Calculated properties

rhombohedral Nb2Ta2C3S2 (space group R3m) was studied in r2SCAN+D4, where its theoretical energy band gap equals 0.00 eV.
orthorhombic K-Au-Bi compound K2AuBi (space group Cmcm) was studied in r2SCAN+rVV10, where its magnetization M equals 0.00 μ_B/atom.
Within r2SCAN with spin-orbit coupling, by independent particles and with the shift to HSE06's gap, at 1550 nm, orthorhombic technetium gallium aluminum silicide (Tc3GaAl2Si3) (space group Pmmn) (gap: HSE06, wavelength: 1550, thickness: 500) is found to have a n(1550 nm) with SOC (for ħω < direct Eg) of 4.05 and a birefringence Δn at 1550 nm for a photon energy below the direct gap with spin-orbit coupling included of 0.292.
Within DFT (r2SCAN), the (102) chalcopyrite AlGaP2 surface is found to have a valence band maximum below the vacuum level of 5.77 eV.
Experiment gives SiS2 (I-42d) a volume of 21.34 Å³/atom (diffraction). tetragonal SiS2 (space group P4/nmm) was studied in DFT (r2SCAN), where its cell volume per atom equals 27.9 Å³/atom.
the (010) monoclinic Rb2BrCl5 surface (space group P21/m) was studied in r2SCAN+rVV10, where its surface formation energy equals 0.17 J/m^2.
triclinic mercury rhenium oxide (HgReO4) (space group P-1) was studied in r2SCAN+rVV10, where its E_f equals -1.42 eV/atom.
Within r2SCAN+rVV10, Li2CaYPd2SnSb (space group P-4m2) is found to have a mass per unit volume of 6.54 g/cm³ and an E_coh per atom of 3.97 eV/atom.